AgBiSe2 (space group P4/mmm) | DFT-PBEsol | V/N 24.1 Å³/atom; vs experimental value: AgBiSe2 (R-3m): volume = 24.77 Å³/atom (diffraction)
Hf<sub>2</sub>S<sub>3</sub>Se<sub>3</sub>Ti (space group P3m1) | PBE+D3(BJ) | V/N 21.7 Å³/atom
BaBrSb (space group Fdd2) | AM05 | V/N 38.4 Å³/atom
ordered Li<sub>2</sub>Zr<sub>0.5</sub>Ti<sub>0.5</sub>SiO<sub>5</sub> (space group P4mm) | DFT-PBEsol | V/N 10.5 Å³/atom
Ba<sub>2</sub>BiO<sub>6</sub>Ta (space group Pmm2) | DFT-PBEsol | V/N 17.4 Å³/atom
CoPdNi2Si8 (space group Cm), at 6 GPa | DFT-PBEsol | V/N 13.0 Å³/atom
tetragonal BaO<sub>3</sub>Ti (space group P4mm), (100)-plane biaxial strain: +0.75% | DFT-PBE | V/N 13.6 Å³/atom; vs experimental value: unstrained BaO3Ti (P4mm): volume = 12.86 Å³/atom (diffraction)
LaAlTa2O8 (space group P2) | MACE-MPA-0 (machine-learned potential) | V/N 12.4 Å³/atom
Rb2KVO8 (space group I-42m) | DFT-r2SCAN | V/N 15.3 Å³/atom
S<sub>2</sub>Se<sub>2</sub>SnZr (space group P3m1) | PBE+D3(BJ) | V/N 23.9 Å³/atom
Hf<sub>3</sub>P<sub>2</sub>S<sub>3</sub> (space group P-62m), (0001)-plane biaxial strain: +1% | DFT-PBE | V/N 19.8 Å³/atom
Li<sub>2</sub>Mg<sub>2</sub>NP (space group R3m) | SevenNet-0 (machine-learned potential) | V/N 13.9 Å³/atom
Br<sub>2</sub>Cr<sub>2</sub>OS (space group Pmm2) | r2SCAN+rVV10 | V/N 20.2 Å³/atom
Ba<sub>4</sub>O<sub>15</sub>PbTi<sub>5</sub> (space group P4/mmm), (001)-plane biaxial strain: +1.5% | DFT-PBE | V/N 13.1 Å³/atom
ordered Mg<sub>0.5</sub>Zn<sub>0.5</sub>O (space group Pmn2<sub>1</sub>) | PBE+D3(BJ) | V/N 12.2 Å³/atom
ordered Sn<sub>0.125</sub>Si<sub>0.875</sub>C (space group R3m), (0001)-plane biaxial strain: -1% | DFT-PBE | V/N 11.0 Å³/atom
NaBaZrBiO6 (space group P42/mmc) | MACE-MPA-0+D3(BJ) (machine-learned potential) | V/N 14.9 Å³/atom
K2Sn2Se5 (space group C2/c) | PET-OMat-S (machine-learned potential) | V/N 31.9 Å³/atom
Mo<sub>3</sub>S<sub>8</sub>V (space group Pmm2) | GFN1-xTB (tight binding) (remark: doubtful: it relaxed to a cell whose proportions differ from the given one's by over 8%) | V/N 17.2 Å³/atom
GaInS<sub>3</sub> (space group C2/m) | PET-OMAD-S (machine-learned potential) | V/N 21.4 Å³/atom
CdAl (space group Pm-3m) | PET-MAD-S 1.6 (machine-learned potential) | V/N 19.6 Å³/atom
ordered CdSe<sub>0.2</sub>Te<sub>0.8</sub> (space group I-4) | PET-OMat-S+D3(BJ) (machine-learned potential) | V/N 33.4 Å³/atom
ordered Hf<sub>0.4</sub>Ti<sub>0.6</sub>O<sub>2</sub> (space group R-3m), at p = 15 GPa | SevenNet-l3i5+D3(BJ) (machine-learned potential) | V/N 9.4 Å³/atom
ZB AsGa | r2SCAN+D3(BJ) | V/N 22.6 Å³/atom; vs experimental value: volume = 22.59 Å³/atom (diffraction)
O<sub>6</sub>SnSr<sub>2</sub>Ti (space group Fm-3m), at p = 10 GPa | rigid-ion Morse (force field) | V/N 12.1 Å³/atom
Al<sub>3</sub>As<sub>2</sub>P (space group P3m1) | DFT (LDA) | V/N 21.5 Å³/atom
protoenstatite (MgO<sub>3</sub>Si) | DFT (LDA) | V/N 10.5 Å³/atom; vs experimental value: volume = 10.75 Å³/atom (diffraction)
Al<sub>3</sub>Cu<sub>2</sub> (space group P-3m1) | DFT-PBEsol | V/N 14.5 Å³/atom
L12 PtFe3 (space group Pm-3m) | PET-OMat-S (machine-learned potential) | V/N 13.1 Å³/atom; vs experimental value: volume = 12.97 Å³/atom (diffraction)
ordered Ga<sub>0.25</sub>Al<sub>0.75</sub>As<sub>0.75</sub>Sb<sub>0.25</sub> (space group Ima2) | SevenNet-0 (machine-learned potential) | V/N 25.0 Å³/atom
Ge<sub>2</sub>NiPt<sub>3</sub>Si<sub>2</sub> (space group Pm) | PET-OMat-S (machine-learned potential) | V/N 15.3 Å³/atom
SnGe2Si3N8 (space group Pm), +1% uniaxial strain along [010] | PET-OMat-S (machine-learned potential) | V/N 12.2 Å³/atom